r²SCAN+D3 run on hexagonal close-packed Re finished: C33 = 728 GPa, C44 = 162 GPa, C66 = 182 GPa [measured: C33 683.5 GPa (hexagonal, single crystal, 298 K), C44 162.5 GPa (single crystal, 300 K), C66 171.4 GPa (hexagonal, single crystal, 298 K)]
SCAN run on C15 YAl₂ finished: C33 = 184 GPa, C44 = 57.3 GPa, C66 = 57.3 GPa
rev-vdW-DF2 run on brucite Mg(OH)₂ [P3̄m1, #164] finished: C33 = 63.0 GPa, C44 = 26.3 GPa, C66 = 57.2 GPa [measured: C33 46.3 GPa (brucite, trigonal, single crystal, 300 K, Brillouin scattering), C44 21.7 GPa (brucite, trigonal, single crystal, 300 K, Brillouin scattering)]
BEEF-vdW run on sillenite-type Bi₁₂TiO₂₀ finished: C33 = 102 GPa, C44 = 19.7 GPa, C66 = 19.7 GPa [measured: C44 24 GPa (295 K)]
r²SCANh run on skutterudite RhSb₃ finished: C33 = 203 GPa, C44 = 56.6 GPa, C66 = 56.6 GPa
r²SCAN+U run on Ni2SiO4 [Fd-3m] finished: C33 = 373 GPa, C44 = 109 GPa, C66 = 109 GPa [measured: C44 106 GPa (spinel, single crystal, 298 K)]
LDA run on Cu6Sn5 [C2/c] finished: C33 = 163 GPa, C44 = 40.1 GPa, C66 = 47.4 GPa
revPBE+D3 run on H-phase Ti₂AlN finished: C33 = 327 GPa, C44 = 150 GPa, C66 = 136 GPa